Calculated properties

With r2SCAN+U, we obtain for calcite-type CrBO$_3$ a dE_g/dP of 17.3 meV/GPa, a calculated band-gap deformation potential dE_g/d ln V of -3.60 eV, a calculated V(∂E$_g$^dir/∂V) of -3.38 eV, a slope of ln(magnetic moment) vs. ln(volume) of 0.16 and a bulk modulus of elasticity of 207 GPa.

With r2SCAN+U, we obtain for O3-type CoNaO$_2$ a dE_g/dP of 9.8 meV/GPa, a calculated band-gap deformation potential dE_g/d ln V of -1.53 eV, a calculated V(∂E$_g$^dir/∂V) of -1.23 eV and a bulk modulus of elasticity of 156 GPa.

Calculations on CsGe in I41/acd with DFT (r2SCAN) yield a dE_g/dP of -38.9 meV/GPa, a calculated band-gap deformation potential dE_g/d ln V of 0.58 eV, a calculated V(∂E$_g$^dir/∂V) of 1.66 eV and a bulk modulus of elasticity of 14.9 GPa.

Calculations on Li$_4$CaB$_2$O$_6$ in Pnnm with DFT (r2SCAN) yield a dE_g/dP of 60.5 meV/GPa, a calculated band-gap deformation potential dE_g/d ln V of -5.19 eV, a calculated V(∂E$_g$^dir/∂V) of -5.36 eV and a bulk modulus of elasticity of 85.8 GPa.

Calculations on C$_2$H$_6$N$_4$S in P$\bar{1}$ with r2SCAN+rVV10 yield a dE_g/dP of -134 meV/GPa, a calculated band-gap deformation potential dE_g/d ln V of 1.60 eV, a calculated V(∂E$_g$^dir/∂V) of 1.62 eV and a bulk modulus of elasticity of 12.0 GPa.

With DFT (r2SCAN), we obtain for Al$_2$CO in I$\bar{4}$2d a dE_g/dP of -6.1 meV/GPa, a calculated band-gap deformation potential dE_g/d ln V of 1.02 eV, a calculated V(∂E$_g$^dir/∂V) of 0.66 eV and a bulk modulus of elasticity of 167 GPa.

With r2SCAN+rVV10, we obtain for ZrSnF6 in P2/c a dE_g/dP of -4.4 meV/GPa, a calculated band-gap deformation potential dE_g/d ln V of 0.18 eV, a calculated V(∂E$_g$^dir/∂V) of 0.18 eV and a bulk modulus of elasticity of 40.0 GPa.

With DFT (r2SCAN), we obtain for BiAgO$_2$ in C2/m a dE_g/dP of -57.4 meV/GPa, a calculated band-gap deformation potential dE_g/d ln V of 2.58 eV and a bulk modulus of elasticity of 44.9 GPa.

Calculations on RuScCa$_2$O$_6$ in P2$_1$/c with DFT (r2SCAN) yield a dE_g/dP of -5.1 meV/GPa, a calculated band-gap deformation potential dE_g/d ln V of 0.86 eV, a calculated V(∂E$_g$^dir/∂V) of 0.70 eV, a slope of ln(magnetic moment) vs. ln(volume) of 0.12 and a bulk modulus of elasticity of 169 GPa.

Calculations on stannite-type SnCoCu$_2$Se$_4$ with DFT (r2SCAN) yield a dE_g/dP of 3.8 meV/GPa, a calculated band-gap deformation potential dE_g/d ln V of -0.25 eV, a calculated V(∂E$_g$^dir/∂V) of -1.25 eV, a slope of ln(magnetic moment) vs. ln(volume) of 0.25 and a bulk modulus of elasticity of 64.9 GPa. Experimentally, SnCoCu2Se4 (I-42m) has a bulk modulus of 51.2 GPa (stannite, ceramic, 300 K, ultrasonic).

Calculations on C4H12Cl4Se2Te in P21/c with r2SCAN+rVV10 yield a dE_g/dP of -9.7 meV/GPa, a calculated band-gap deformation potential dE_g/d ln V of 0.10 eV, a calculated V(∂E$_g$^dir/∂V) of 0.41 eV and a bulk modulus of elasticity of 10.6 GPa.

Calculations on YScNi2Sb2 in Pm with DFT (r2SCAN) yield a dE_g/dP of 4.1 meV/GPa, a calculated band-gap deformation potential dE_g/d ln V of -0.43 eV, a calculated V(∂E$_g$^dir/∂V) of -0.41 eV and a bulk modulus of elasticity of 104 GPa.

With DFT (r2SCAN), we obtain for Ag2CrS2F in P-3m1 a dE_g/dP of 0.9 meV/GPa, a calculated band-gap deformation potential dE_g/d ln V of -0.08 eV, a calculated V(∂E$_g$^dir/∂V) of -0.08 eV, a slope of ln(magnetic moment) vs. ln(volume) of 0.28 and a bulk modulus of elasticity of 83.6 GPa.

Calculations on Ba2BiAlO6 in Fm-3m with DFT (r2SCAN) yield a dE_g/dP of 62.3 meV/GPa, a calculated band-gap deformation potential dE_g/d ln V of -9.11 eV, a calculated V(∂E$_g$^dir/∂V) of -9.11 eV and a bulk modulus of elasticity of 146 GPa.

With DFT (r2SCAN), we obtain for Nb$_2$Mg$_2$O$_7$ in C2/m a dE_g/dP of -19.1 meV/GPa, a calculated band-gap deformation potential dE_g/d ln V of 2.03 eV, a calculated V(∂E$_g$^dir/∂V) of 1.42 eV and a bulk modulus of elasticity of 106 GPa.

Calculations on Ca$_2$SrSe$_3$ in Immm with r2SCAN+rVV10 yield a dE_g/dP of -44.9 meV/GPa, a calculated band-gap deformation potential dE_g/d ln V of 2.29 eV, a calculated V(∂E$_g$^dir/∂V) of 1.39 eV and a bulk modulus of elasticity of 51.1 GPa.